Within DFT (r2SCAN), the Ti-Nb compound TiNb15 (space group Pm-3m) is found to have a cell length a of 6.598 Å, a ρ of 8.333 g/cm^3 and an average nearest-neighbor distance of 2.850 Å.
C16H12N2O8PtS4 (space group P-1) (under 4 GPa) was studied in r2SCAN+D3(BJ), where its cell length a equals 7.355 Å, its cell length b equals 7.549 Å, its unit-cell edge length c equals 8.702 Å, its ρ equals 2.749 g/cm^3, its average nearest-neighbor distance equals 1.214 Å and its shortest Pt–neighbor distance in the first coordination shell equals 2.280 Å. Experiment gives C16H12N2O8PtS4 (P-1) a = 7.701, b = 8.451, c = 8.682 Å (173 K, X-ray diffraction, on the paper's own axes).